Calculated properties

Q: What does WC give for Sr<sub>3</sub>P<sub>4</sub> (Fdd2, No. 43)?
A: The calculated smallest valence-to-conduction band gap at the same k-point is 0.983 eV.

Q: What does r²SCAN give for LaLuAl<sub>2</sub>O<sub>6</sub> (P2<sub>1</sub>/c, No. 14)?
A: The calculated smallest valence-to-conduction band gap at the same k-point is 3.851 eV.

Q: What does HSEsol give for InBiO<sub>2</sub> (P4mm, No. 99)?
A: The calculated smallest valence-to-conduction band gap at the same k-point is 0.681 eV.

Q: What does HSE03 give for LaYO<sub>3</sub> (P3m1, No. 156) (keeping the LaScO<sub>3</sub> lattice)?
A: The calculated smallest valence-to-conduction band gap at the same k-point is 5.782 eV.

Measurements on Cd3P2 (tetragonal, P42/nmc) find a band gap of 0.55 eV.
Task: estimate the HSE result for Cd3P2 (Ia-3).
Answer: calculated smallest valence-to-conduction band gap at the same k-point 0.753 eV

Q: What does HSE06@PBE give for Mo<sub>3</sub>WS<sub>5</sub>Se<sub>3</sub> (P3m1, No. 156) (biaxial ε<sub>∥</sub> = +0.8%, (0001) plane)?
A: The calculated smallest valence-to-conduction band gap at the same k-point is 1.911 eV.

As measured, unstrained AgHgAsS3 (Cc) has an optical gap of 1.9 eV (at an unstated temperature).
Task: estimate the mBJ result for laffittite (AgHgAsS<sub>3</sub>) (biaxial ε<sub>∥</sub> = -1%, (001) plane).
Answer: calculated smallest valence-to-conduction band gap at the same k-point 1.847 eV

Task: estimate the HSE03 result for a sheet of CuAlI4 (-0.5% biaxial strain in its plane).
Answer: calculated smallest valence-to-conduction band gap at the same k-point 1.731 eV

Measurements on Ba2ScTaO6 (Fm-3m) find a band gap of 4.66 eV (powder, diffuse reflectance).
Q: What does GGA-PBE give for Ba<sub>2</sub>ScTaO<sub>6</sub> (Pmm2, No. 25)?
A: The calculated smallest valence-to-conduction band gap at the same k-point is 1.505 eV.

As measured, unstrained In2Ge2O7 (C2/m) has a band gap of 4.43 eV.
Q: What does PBE+D3 give for thortveitite-type In<sub>2</sub>Ge<sub>2</sub>O<sub>7</sub> (uniaxial strain ε = +1.2% along [001])?
A: The calculated smallest valence-to-conduction band gap at the same k-point is 1.959 eV.

Q: What does GGA-PBEsol give for KYPdO3 (Imm2) (on the lattice of KYCuO3)?
A: The calculated smallest valence-to-conduction band gap at the same k-point is 0.913 eV.

Q: What does GGA-PBEsol give for B<sub>3</sub>AlIn<sub>2</sub>N<sub>6</sub> (P31m, No. 157)?
A: The calculated smallest valence-to-conduction band gap at the same k-point is 1.973 eV.

Q: What does HSE06@PBE give for Ge<sub>2</sub>InSbTe<sub>5</sub> (Cm, No. 8) (biaxial ε<sub>∥</sub> = +4.5%, (100) plane)?
A: The calculated smallest valence-to-conduction band gap at the same k-point is 0.586 eV.

Q: What does DFT-LDA give for La<sub>2</sub>GaAlSe<sub>6</sub> (C2/m, No. 12)?
A: The calculated smallest valence-to-conduction band gap at the same k-point is 0.259 eV.

When MgO (NaCl type, Fm-3m) is measured, the band gap is 8.0 eV.
Task: estimate the GGA-PBEsol result for B3 MgO.
Answer: calculated smallest valence-to-conduction band gap at the same k-point 3.508 eV

When PbTe (Fm-3m) is measured, the smallest direct gap is 0.32 eV (rocksalt, 300 K).
Task: estimate the HSE03 result for rock-salt PbTe (Fm-3m).
Answer: calculated smallest valence-to-conduction band gap at the same k-point 1.084 eV